optB88-vdW run on spinel Mg2O4Si, -1.2% (001) biaxial strain finished: average volume per atom = 9.5 Å³ per atom; vs expt.: unstrained Mg2O4Si (Fd-3m): volume = 9.36 Å³/atom (diffraction)